| Compound | Space group | System | Method | Remark | Result | expt. |
|---|---|---|---|---|---|---|
| Nb$_4$MnCrB$_4$ | P4/m, #83 | - | MACE-MPA-0 (machine-learned potential) | - | cell volume per atom 11.5 A^3/atom | - |
| orthorhombic barium silicide | - | +0.75% biaxial strain parallel to (010) | GGA-PBEsol | - | cell volume per atom 28.3 A^3/atom | unstrained BaSi2 (Pnma): volume 29.03 Å³/atom (diffraction) |
| Cd2Zn2Se3Te | P3m1 | - | r²SCAN | - | bulk modulus B$_0$ 52 GPa | - |
| Sb$_4$S$_3$ | R$\bar{3}$m, #166 | +1% biaxial strain parallel to (0001) | rev-vdW-DF2 | - | cell volume per atom 26.2 A^3/atom | - |
| Yb$_3$InC | Pm$\bar{3}$m, #221 | - | CHGNet 0.3.0 (machine-learned potential) | - | cell volume per atom 25.4 A^3/atom | - |
| C$_5$FeO$_5$ | C2/c, #15 | +1.2% biaxial strain parallel to (100) | rVV10 | doubtful | reciprocal of the direction-averaged inverse hole effective mass 6.040 m_0 | - |
| niobium(IV) fluoride (NbF$_4$) | I4/mmm, #139 | - | HISS+SOC | - | theoretical E$_{gap}$ 0.00 eV | - |
| MgCd$_4$S$_4$Te | I$\bar{4}$m2, #119 | - | GGA-PBEsol | - | cell volume per atom 26.0 A^3/atom | - |
| CsHgZnSe$_2$ | Cmme, #67 | - | r²SCAN+D4 | - | formation energy from the elements -0.70 eV atom⁻¹ | - |
| MoCo5Al2 | R-3m | - | r²SCAN+rVV10 | doubtful | DOS within ~0.2 eV of E$_F$ 0.549 states/eV per atom; spin polarisation near the Fermi level -11.92 %; largest local spin magnetic moment μ$_{spin}$ 2.159 μB | - |
| Ba$_3$BiAs$_4$ | Immm, #71 | uniaxial strain ε = +2.25% along [001] | r²SCAN | - | cell volume per atom 34.2 A^3/atom | - |
| mu-Ta$_6$Ni$_7$ | - | - | GGA-PBEsol | - | formation energy from the elements -0.29 eV atom⁻¹ | - |